Calculated properties

Calculations on Ag3ScAl2O6 (C2/m) with DFT-HSE06 yield a lowest photon energy hν with α ≥ 10 μm⁻¹ of 4.131 eV, a reflectance R at λ = 589 nm of 15.22 %, a refractive index at 589 nm of 2.279, an imaginary part of the refractive index at 589 nm of 0.000, a refractive index at 193 nm of 1.774 and an imaginary part of the refractive index at 193 nm of 1.519.

Calculations on a (11-20)-oriented Sn3SeTe2 surface (P-3m1) (8.7 Å slab) with revTPSS yield a computed minimum direct band gap of 0.780 eV.

Calculations on TiCrAlC (P-6m2) with r2SCAN+rVV10 yield an E_f of -0.44 eV per atom.

Calculations on the (110) surface of La2AsSe (P4/mmm) (12.1 Å film) with r2SCAN+SOC yield a workfunction of 2.61 eV.

Calculations on Sc2RhPd (P4/mmm) with DFT-PBEsol yield a Debye temperature (elastic) of 322.1 K.

Calculations on the Si_V defect in B-vanadium(V) oxide (substituted fraction x = 1/8) with GW (G0W0@r2SCAN) yield a computed max. energy gap near EF of 1.863 eV and a computed occupied-unoccupied gap of 1.863 eV. In the lab, undoped V2O5 (Pmmn) shows a band gap of 2.06 eV (powder, diffuse reflectance).

With WC, we obtain for a (100)-oriented CdSn4Se5 surface (I4/m) (4.7 Å slab) (remark: doubtful: it includes the strain energy of another functional's geometry) a surface energy per unit area of 0.47 J m-2.

With DFT-HSE06, we obtain for NbMo2Pt (P42/mmc) an average DOS within approximately ±0.4 eV of the Fermi level of 0.892 states/eV per atom.

Calculations on a (110) film of TiNbMnRu (about 9 Å thick, with Ni for the outermost Mn) with DFT-HSE06 yield a computed energy band gap of 0.00 eV.

With r2SCAN+SOC, we obtain for LiCu3AgZn4 (Imm2) an E_f of -0.07 eV per atom.

With r2SCAN+D3(BJ), we obtain for a two-dimensional crystal of HfTiS4 (C2/m) (1 monolayer) an ionization energy of 6.40 eV.

Calculations on the (11-20) surface of AuSnAs (P3m1) (9.8 Å film) with DFT-r2SCAN yield a surface energy per unit area of 0.63 J m-2.